Computed values

trigonal InAlN2 (indium aluminum nitride) (P3m1, no. 156) by GW (G0W0 from LDA) -> computed min. direct gap 2.016 eV [experimental value: Al0.5In0.5N (alloy, wurtzite, P63mc): optical gap 2.56 eV (film, sputtered on sapphire, degenerate n-type 10^20-10^21 cm-3, Burstein-Moss shifted)]
orthorhombic tridymite (SiO2) (C2221), -2% uniaxial strain along [001] by PBEsol -> computed min. direct gap 5.601 eV [experimental value: unstrained SiO2 (P42/mnm): optical gap 8.75 eV (single crystal, 290 K, optical absorption threshold)]
Mo4SSe6Te (Pm) by GLLB-SC -> computed min. direct gap 1.330 eV
monoclinic CdHgZnTe3 (cadmium mercury zinc telluride) (Cm, no. 8) by RPBE -> computed min. direct gap 0.422 eV
monoclinic AlAs2In2P (Cm, no. 8), at 8 GPa by GW (G0W0 from PBEsol) -> computed min. direct gap 1.760 eV
monoclinic GeIn2O7Si (Cm, no. 8), +2% biaxial strain in the (010) plane by PBEsol -> computed min. direct gap 2.344 eV
Sb2Ge3O9, sheet, +0.5% uniaxial strain in its plane, at right angles to a shortest lattice vector by r²SCAN -> computed min. direct gap 4.686 eV
Zn3S2Se (P3m1) by B3LYP -> computed min. direct gap 2.705 eV